Simulation summary

PBE+D3(BJ) predicts that ordered AlSe₀.₇₅S₀.₂₅ (space group P3m1, no. 156) has a V/N of 24 Å^3/atom.
GGA-PBE gives FeGa₃ intermetallic (space group P4₂/mnm, no. 136) a V/N of 16 Å^3/atom. Experiment gives it a volume of 16.07 Å³/atom (diffraction).
GGA-PBE predicts that ordered Sn₀.₅Ge₀.₅ (space group R3̄m, no. 166) (+2.25% [112̄0] uniaxial strain) has an avg. transverse strain ε_T of -0.539 %.
GGA-PBEsol gives TiWCo₃Al₃ intermetallic (space group P4̄m2, no. 115) a magnetic moment of 0.3 μB per atom.
r²SCAN predicts that Pb₂CGe (space group P3m1, no. 156) has a DOS within ~0.2 eV of E_F of 0.391 states/eV per atom.
DFT-LDA predicts that a freestanding sheet of tin selenide SnSe (both in-plane lattice constants changed by +2.4%) (remark: without LO-TO splitting) has a highest Γ-point phonon frequency of 206 cm-1.
SevenNet-0 (machine-learned potential) gives the nickel platinum silicide NiPt₃Si₄ (space group Pm, no. 6) ((100)-plane biaxial strain: +2%) a strain energy E_s of 5.598 meV/atom and a ⟨σ_∥⟩ (tension positive) of 3.003 GPa.
MACE-MPA-0 (machine-learned potential) predicts that MgSO4 (space group I-4) has a V/N of 18 Å^3/atom. Experiment gives MgSO4 (Pnma) a volume of 11.35 Å³/atom (293 K, diffraction).
GGA-PBEsol gives RuCo intermetallic (space group Pm, no. 6) a shortest bond length from Ru to its first coordination sphere of 2.512 angstrom and a longest Ru–X distance (X = first-shell neighbor) of 2.620 angstrom.
GGA-PBEsol gives the sodium indium germanide Na₅InGe₂ (space group P2₁/m, no. 11) (+0.8% [100] uniaxial strain) a lattice parameter along the a axis of 5.804 angstrom, a cell parameter along the b axis of 9.287 angstrom, a c lattice constant of 8.270 angstrom, a ρ of 2.813 g/cm^3, an average nearest-neighbor distance of 2.865 angstrom and a shortest bond length from In to its first coordination sphere of 2.524 angstrom.
GGA-PBE predicts that the zirconium selenide ZrSe₂ (space group P4₂/nmc, no. 137) has a ρ of 5.681 g/cm^3, an average nearest-neighbor distance of 2.700 angstrom, a lattice parameter along the a axis of 4.653 angstrom, a c lattice constant of 6.729 angstrom and an average Se-site bond length (2 nearest neighbors) of 2.700 angstrom. Experiment gives ZrSe2 (P-3m1) a density of 5.47 g/cm³.
GGA-PBEsol predicts that Li₂CdSiTe₄ (space group I4̄, no. 82) has a conduction-band effective mass of 0.59 m_0.
GGA-PBE predicts that rock-salt LaP (space group Fm-3m) has a V/N of 28 Å^3/atom. Measurements on it find a volume of 27.34 Å³/atom (diffraction).
GGA-PBE gives Na₂Bi₂SO₃ (space group Imm2, no. 44) (P = 1 GPa) a lattice parameter along the a axis of 4.700 angstrom, a cell parameter along the b axis of 4.772 angstrom, a c lattice constant of 14.33 angstrom, a ρ of 5.623 g/cm^3, an average nearest-neighbor distance of 2.353 angstrom and a longest Bi–X distance (X = first-shell neighbor) of 2.397 angstrom.
HSE gives ordered In₀.₂Ga₀.₄Al₀.₄P (space group Imm2, no. 44) ((010) biaxial strain, ε_∥ = -3.6%, ε_⊥ = 0) a calculated direct band gap of 1.783 eV.
r²SCAN gives CeB6 (space group Pm-3m) a maximum site-projected spin moment of 0.776 μB. In experiments on it, the ordered moment is 0.7 μB (CaB6 type, for Ce, 1.3 K).
GGA-PBEsol gives PbGe (space group F-43m) a V/N of 31 Å^3/atom.
SevenNet-l3i5+D3(BJ) (machine-learned potential) predicts that ordered CuAl₀.₅Ga₀.₅O₂ (space group P3̄m1, no. 164) has a compression modulus of 170 GPa.
PET-OMat-S (machine-learned potential) gives the barium titanium tin oxide Ba₂TiSnO₆ (space group P4/mmm, no. 123) ((001)-plane biaxial strain: -0.75%) a strain energy E_s of 1.431 meV/atom and a ⟨σ_∥⟩ (tension positive) of -2.234 GPa.
TASK predicts that the sodium manganese arsenide NaMnAs (space group P4/nmm, no. 129) ((110) biaxial strain, ε_∥ = +2.4%, ε_⊥ = 0) has a maximum site-projected spin moment of 4.061 μB. In experiments on unstrained NaMnAs (tetragonal Cu2Sb-type, P4/nmm), the ordered moment is 4 μB (powder, for Mn, neutron diffraction).
GGA-PBE gives MgSc₂N₂F₂ (space group F4̄3m, no. 216) (remark: doubtful) a hole effective mass m_h* harmonically averaged over directions of 2.376 m_0.
PET-MAD-S 1.6 (machine-learned potential) predicts that MgCdZnS3 (space group P3m1) has a lowest optical-branch frequency at the BZ center (negative for an imaginary mode) of 76.72 cm-1.
BLYP predicts that the titanium tungsten niobium silicide TiW₂NbSi₄ (space group Pmm2, no. 25) (-1% [010] uniaxial strain) (remark: doubtful: it relaxed to a cell whose proportions differ from the given one's by over 8%) has a V/N of 16 Å^3/atom.
GGA-PBE predicts that W₃Mn intermetallic (space group Pm3̄n, no. 223) (remark: doubtful) has a DOS within ~0.2 eV of E_F of 1.059 states/eV per atom.
GGA-PBE predicts that 2H-CuGaO₂ has a calculated bandgap of 1.0 eV. As measured, CuGaO2 (phase not stated) has an optical gap of 3.6 eV (direct absorption edge, at F and L points).
PET-MAD-S 1.6 (machine-learned potential) gives the molybdenum cobalt nickel silicide Mo₂Co₂NiSi₄ (space group P3m1, no. 156) a V/N of 14 Å^3/atom.
revTPSS predicts that TiTa₂NbCo₈ intermetallic (space group P3m1, no. 156) (remark: doubtful) has a V/N of 12 Å^3/atom.
GGA-PBE predicts that W₂CoNi intermetallic (space group Pmmm, no. 47) has a ΔH_f of 0.1 eV/atom.
HSE06@PBE gives MgZn2Se3 (space group Imm2) a calculated bandgap of 2.9 eV.
GGA-PBEsol predicts that the bismuth gallium sulfide BiGaS₃ (space group R3c, no. 161) has a ΔH_f of -0.4 eV/atom.
GLLB-SC gives the cesium selenide Cs₂Se₃ (space group Cmc2₁, no. 36) a conduction-band effective mass of 0.58 m_0.
PBE+D3(BJ) gives W3MoS8 (space group Imm2) a V/N of 17 Å^3/atom.